[r²SCAN] NbPt3 in I4/mmm, (114) surface: work function = 4.89 eV
[r2SCAN+rVV10] chalcopyrite CdSiAs₂(102) surface: surface energy = 0.79 J/m2
[r²SCAN] Ru₄WSc₃(011̄5) surface in R3̄m: surface energy = 2.49 J/m2
[BEEF-vdW] Al₇Cu₁₆LaCa₅ in I4mm: density = 5.14 g/cm³, energy above competing phases = 27 meV/atom, states at Fermi level = 0.46 per eV per atom
[HSE06] ReAuSr₂O₆ in P2₁/c: calculated least direct gap = 3.16 eV, calculated band gap with spin-orbit coupling = 2.95 eV
[PBEsol] Ga₄Ir₄Cs in P4/mmm: volume = 19.3 Å³/atom
[r²SCAN] GeSi₂ in Imma: density = 3.40 g/cm³, energy above competing phases = 8 meV/atom, cohesive energy = 4.40 eV/atom
[HSE06] Cu₂BaO₂ in I4₁/amd: net magnetic moment = 0.00 μB/atom
[r²SCAN] Al₃₂O₄₅ in R32: net magnetic moment = 0.00 μB/atom
[r²SCAN] Zr3N4 in Pnma: volume = 11.8 Å³/atom; vs lab value: Zr3N4 (I-43d): volume 10.94 Å³/atom (diffraction)
[r²SCAN] Nd₆O₇Se₂(011̄3) surface in P3̄m1 (remark: on (01−13), with the saddle 0.75 eV below the gas): barrier to splitting gaseous H2O in r2SCAN = 0.00 eV
[r²SCAN] Hf₅C₃Te in P6̄2m: density = 12.27 g/cm³, cohesive energy = 7.19 eV/atom, states at Fermi level = 0.286 per eV per atom
[r²SCAN] Co₄Fe₅Ge(151) surface in Cmmm: surface energy = 2.40 J/m2
[r²SCAN] Pd₄Ni₅ in I4/mmm: volume = 12.7 Å³/atom
[r²SCAN] Cu₂Pt₁₃Ni₃ in P3̄1m: net magnetic moment = 0.24 μB/atom
[r2SCAN+rVV10] MgCs₃Cl₅(310) surface in I4/mcm: surface energy = 0.27 J/m2
[r²SCAN] ErMo15C8 in Cm, dilute Er solute: heat of solution of the dopant = -0.01 eV, heat of solution of the dopant at saturation = 1.22 eV, change of volume by one atom of the dopant = 7.2 Å³
[SCAN] VNbO₅ in P4/n: volume = 13.1 Å³/atom
[r2SCAN+rVV10] Zn₈MgP₂Se₆ in Imm2: density = 4.93 g/cm³, energy above competing phases = 48 meV/atom, cohesive energy = 2.96 eV/atom
[r²SCAN] SrB₄O₇ in C2: volume = 8.4 Å³/atom; vs lab value: SrB4O7 (Pmn21): volume 8.37 Å³/atom (diffraction)
[PBEsol] Zr₂Y₂O₇ in Fd3̄m: volume = 12.9 Å³/atom
[r2SCAN+rVV10] AgIn5Te4Se4 in P-42m: formation energy = -0.51 eV/atom
[r²SCAN] AlMgYGeO₆(111̄) surface in C2: surface energy = 1.24 J/m2
[r²SCAN] TiMgBiLaO₆ in R3: formation energy = -2.91 eV/atom
[HSE06] TiCs₃S₃ in P1̄: calculated least direct gap = 1.36 eV, calculated band gap with spin-orbit coupling = 1.29 eV
[r²SCAN] Pt₂PdBa in P6₃/mmc: volume = 20.3 Å³/atom
[r²SCAN] Al₂Si₂O₇(102̄) surface in P2₁/c: surface energy = 1.54 J/m2
[r2SCAN+rVV10] In₃SbS₂ in Pmn2₁: shear modulus = 21 GPa, Young's modulus = 53 GPa
[r2SCAN+rVV10] Ru₈Bi₂BaO₂₄ in R3̄: bulk modulus = 87 GPa
[r²SCAN] RhGa₃O₆(100) surface in P2₁/m (remark: on (100), O next to Rh, H to O): energy of H2O's fragments side by side in the try's functional = -0.77 eV
[r²SCAN] Ta₃C₂As₂ in R3̄m: formation energy = -0.40 eV/atom
[r²SCAN] Pb15Zr16PoO48 in P1: volume = 14.6 Å³/atom